Experimentally, unstrained Mg2Cu (Fddd) has a band gap of 0 eV (metallic, no gap). LDA gives hexagonal Mg2Cu [P63/mmc, no. 194] (in the Mg2Pd lattice) a computed band gap of 0.00 eV.
Experiment gives unstrained PtS (P42/mmc) a band gap of 0.64 eV (thermal gap). M08-HX predicts that tetragonal PtS ((110)-plane biaxial strain: -2.4%, cell clamped out of plane) has a computed band gap of 4.24 eV.
HSE06 gives rhombohedral Pb4SnSSe4 [R3m, no. 160] a computed band gap of 0.54 eV.
optB88-vdW predicts that trigonal Sr3SeTe2 [P-3m1, no. 164] has a computed band gap of 1.67 eV.
MS0 gives tetragonal MgSO4 [I-4, no. 82] a computed band gap of 6.31 eV.
SCAN+rVV10 predicts that BaPb2Br5Cl [Cm] has a computed band gap of 3.53 eV.
LDA gives rhombohedral CaGeTe2 [R-3m, no. 166] (at 4 GPa) a computed band gap of 1.16 eV.
HISS gives Ba3SrPb2S8 [C2] (on the lattice of Ba3SrSn2S8) a computed band gap of 3.17 eV.
HSE06 predicts that cubic Cs2RbIrCl6 [Fm-3m, no. 225] has a computed band gap of 3.63 eV.
r²SCAN gives In4As2NP [Cm] (at 0.5 GPa) a computed band gap of 0.00 eV.
MS-B86bl gives orthorhombic Zr2Mo2CN3 [Cmmm, no. 65] a computed band gap of 0.00 eV.
HSE06 gives tetragonal TiPtPdZn [I-4m2, no. 119] a computed band gap of 0.00 eV.
HSE06 predicts that orthorhombic MgRuGa [Pmmm, no. 47] (+0.8% (100) biaxial strain) has a computed band gap of 0.00 eV.
evGW0@r2SCAN gives monoclinic Zn5Se3STe [Cm, no. 8] (+2% (001) biaxial strain) a computed band gap of 2.46 eV.
HSEsol gives Sc2ZrPd3 [P4/mmm] a computed band gap of 0.00 eV.
HSE06 gives Ti3Ta3C2N4 [P3m1] a computed band gap of 0.00 eV.
HSE06 gives SrMg2N2 [P-3m1] a computed band gap of 2.88 eV.
WC predicts that tetragonal TiAgCu [I4mm, no. 107] has a computed band gap of 0.00 eV.
HSEsol predicts that Ca6AgAuIn4 [I4/mmm] has a computed band gap of 0.00 eV.
r2SCAN+D3(BJ) gives 2H-TaS2 [P63/mmc, no. 194] (+1.5% strain applied along the [1-100] axis) a computed band gap of 0.00 eV.
OFR2 gives WAs2 [C2/m] (+3% uniaxial strain along [010], other dimensions held) a computed band gap of 0.00 eV.
HSE06 gives tetragonal Mg3Sc2Ru [P4/mmm, no. 123] a computed band gap of 0.00 eV.
HSE06 gives tetragonal Nb3Au2 [I4/mmm, no. 139] (+3% strain along the [100] axis, no transverse cell relaxation) a computed band gap of 0.00 eV.
HSE06 gives tetragonal Ba2MgZnGe2 [P-4m2, no. 115] a computed band gap of 0.00 eV.
HSE06 predicts that tetragonal LaAgN [P4/nmm, no. 129] has a computed band gap of 0.00 eV.
HSE06 gives trigonal Al3PAsSb [P3m1, no. 156] a computed band gap of 1.12 eV.
GGA-PBEsol predicts that orthorhombic W2V3 [Fmmm, no. 69] has a computed band gap of 0.00 eV.
SCAN predicts that trigonal AlSiTe3 [P-31m, no. 162] has a computed band gap of 1.36 eV.
LDA (VWN) predicts that trigonal In3P2 [P-3m1, no. 164] has a computed band gap of 0.00 eV.
Measurements on unstrained Co2MnGa (Fm-3m) find a band gap of 0 eV (a metal, no gap). HSE06 gives L21 Co2MnGa (-0.8% strain applied along the [110] axis) a computed band gap of 0.00 eV.
HSE06 predicts that MgZrCuAg [F-43m] has a computed band gap of 0.00 eV.
GGA-PBEsol gives rhombohedral In3AlPAs3 [R3m, no. 160] (+3% strain along the [1-100] axis, no transverse cell relaxation) (remark: doubtful: the gap is so narrow that the bands may be crossed or inverted) a computed band gap of 0.03 eV.